PBEsol predicts that Bi2Mg2NaK (P4mm, no. 99) has a bulk modulus of 23 GPa.
r²SCAN predicts that T′-CuLa2O4 (biaxially strained by -2.25% in the (100) plane) has a lowest optical phonon at the zone centre (negative if imaginary) of 130.0 cm⁻¹.
rev-vdW-DF2 predicts that VTa2TiC2 (Pm, no. 6) has a density of states within about 0.2 eV of the Fermi level of 0.422 states/eV per atom.
optB88-vdW predicts that TiSrN2 (I-42d, no. 122) has an energy of formation of -1.56 eV/atom.
PBEsol predicts that AlGa3InSb5 (Imm2, no. 44) (remark: doubtful: the gap is so narrow that the bands may be crossed or inverted) has a calculated band gap of 0.05 eV.
PBEsol predicts that ZrSi2C3 (Imm2) has a bulk modulus of 187 GPa.
mBEEF predicts that Ga2CdO4 (P-42m, no. 111) (biaxially strained by +1.2% in the (001) plane) has a volume of 14.6 Å³/atom.
HSE12s predicts that LiV3 (Cmmm, no. 65) has a calculated band gap of 0.00 eV.
HSE06 gives Ag3As11 (Cm, no. 8) a mean distance from the As site to its first shell of neighbours of 2.491 Å.
HSE06 gives TaRuCoZn (F-43m) (remark: doubtful) a calculated smallest direct gap of 0.244 eV.
r2SCAN+rVV10 gives SnS (P63mc, no. 186) a volume of 26.2 Å³/atom. In the lab, SnS (Pnma) shows a volume of 24.31 Å³/atom (diffraction).
HSE06 gives MoW2Al3 (P2/m, no. 10) an energy of formation of 0.03 eV/atom.